Computed values

1. tetragonal Co6TaTi (#123): LDA average volume per atom 11.0 Å³ per atom
2. trigonal As3BIn2 (#156): GGA-PBE elastic Debye temperature θD 247.1 K
3. Ga3As2P (P3m1), on the lattice of In3As2P: GGA-PBEsol mean nearest-neighbor separation 2.580 Å, mean distance between the gallium site and the 4 closest atoms 2.607 Å
4. orthorhombic CdHg2S4Zn (#38), +4.5% biaxial strain in the (100) plane, other dimensions held: GGA-PBEsol calculated band gap 0.00 eV
5. monoclinic CSi (#8): TPSS average volume per atom 10.6 Å³ per atom [experiment: CSi (R3m): volume = 10.35 Å³/atom (diffraction)]
6. tetragonal Al2FeLa3O9 (#123): r²SCAN density of states within about 0.4 eV of the Fermi energy 0.169 states/eV per atom, spin polarisation of the electronic states near the Fermi level -55.24 %
7. tetragonal InTe (#140), at 8 GPa: MS2 calculated band gap 0.00 eV [experiment: InTe (tetragonal TlSe-type, I4/mcm) at ambient pressure: band gap = 0.4 eV (77 K, scanning tunnelling spectroscopy)]
8. SiSn (F-43m): TPSS (remark: doubtful: it includes the strain energy of another functional's geometry) total-energy difference E − E_P-3m1 -92.93 meV atom⁻¹